DFT results

With PBEsol, we obtain for Hg4SSeTe2 in #111 a mass density of 7.867 g cm⁻³, an average nearest-neighbour interatomic distance of 2.654 angstrom, an a of 6.276 angstrom, a lattice parameter c of 6.263 angstrom and an average nearest-neighbor distance at the 4-coordinate Hg site of 2.718 angstrom.
Calculations on RbNaO8Cl2 in #160 with PBE+D3(BJ) (remark: doubtful) yield a hole eff. mass (directional harmonic avg.) of 3.032 m₀.
Calculations on Ba2TiMoO6 in #123 (-1.5% biaxial strain in the (001) plane) with RPBE yield a density of electronic states g(E) within roughly 0.2 eV on either side of the Fermi level of 0.232 states/eV per atom.
Calculations on Ge3Si in #166 (+0.5% biaxial strain in the (0001) plane) with HSEsol yield a calculated Eg of 0.82 eV.
With SevenNet-0 (machine-learned potential), we obtain for HfGeO4 in #12 a lowest Γ-point phonon frequency excluding acoustic modes (imaginary reported as negative) of 80.03 cm^-1.
Calculations on hexagonal La2O2S in P-3m1 with PBE yield a volume of 20.1 Å^3/atom. In the lab, it shows a volume of 19.70 Å³/atom (diffraction).
Calculations on ZrTi3Si4 in #36 (+3% biaxial strain in the (100) plane) with PBE yield a volume of 16.3 Å^3/atom.
With r2SCAN, we obtain for Ba2SnPbO6 in P4/mmm (P4/mmm order with 67% unlike pairs) a mass density of 7.693 g cm⁻³ and an average nearest-neighbour interatomic distance of 2.257 angstrom.
Calculations on GeSb2Te4 in #166 (-2.4% biaxial strain in the (0001) plane) with r2SCAN (remark: doubtful) yield a density of electronic states g(E) within roughly 0.2 eV on either side of the Fermi level of 0.341 states/eV per atom.
Calculations on Ni3Sn4 in #12 (+0.8% biaxial strain in the (010) plane) with PBEsol yield a density of electronic states g(E) within roughly 0.2 eV on either side of the Fermi level of 0.401 states/eV per atom, an elastic strain energy of 1.189 meV/atom and an average in-plane normal stress (+ tensile, − compressive) of 1.380 GPa.
Calculations on Ba4ScNbSe8 in #12 with PBEsol (remark: doubtful: it includes the strain energy of another functional's geometry) yield a formation energy of -1.63 eV per atom.
Calculations on Sn2GeSiO8 in #160 with PET-MAD-S 1.6 (machine-learned potential) yield a lowest Γ-point phonon frequency excluding acoustic modes (imaginary reported as negative) of -178.7 cm^-1.